Computed values

We ran HSE on neutral Vac$_{W}$ (next to 8 Pt and 4 W) in orthorhombic WPt in Amm2, no. 38 (36-atom cell) and found that its near-Fermi-level density of states (DOS, window half-width ≈ 0.4 eV) is 0.490 states/eV per atom.

When Pd$_{Ir}$ (next to 6 Ga and 7 Ir) in monoclinic Ir$_{2}$Ga in P2/m, no. 10 (1 in 16) is calculated with r²SCAN, the substitutional energy is -0.38 eV.

When TiNb2Ge2 in P4/mbm is calculated with PET-OMAD-S (machine-learned potential), the volume per atom is 16.1 A^3/atom.

When Zn$_{Ge}$ in tetragonal iron digermanide in I4/mcm, no. 140 (1 in 16) is calculated with r²SCAN, the unit-cell parameter a is 5.937 Å, the c lattice constant is 4.882 Å, the avg. dopant–NN distance (15 neighbors) is 2.884 Å and the volume change per atom is -0.092 %.

When the trigonal Ta$_{3}$Cu$_{2}$Al$_{3}$ (11$\bar{2}$0) surface in P3m1, no. 156 (4.4 Å film) is calculated with GGA-PBEsol, the near-Fermi-level density of states (DOS, window half-width ≈ 0.2 eV) is 0.746 states/eV per atom.

We ran BEEF-vdW on Hg$_{In}$ in α′-Ag$_{3}$In in Pm$\bar{3}$m, no. 221 (1 in 8) (remark: doubtful) and found that its near-Fermi-level density of states (DOS, window half-width ≈ 0.4 eV) is 0.344 states/eV per atom.

When triclinic NbSe$_{2}$Cl$_{2}$ in P$\bar{1}$, no. 2 is calculated with r²SCAN+D3(BJ), the unit-cell parameter a is 6.347 Å, the lattice constant b is 6.539 Å and the c lattice constant is 7.292 Å. When NbSe2Cl2 (P-1) is measured, a = 6.35, b = 6.538, c = 7.261 Å (diffraction structure determination, on the paper's own axes).

We ran PET-OMAD-S (machine-learned potential) on orthorhombic Ti$_{4}$PdPt$_{3}$ in Fmm2, no. 42 and found that its formation energy is -0.86 eV atom⁻¹.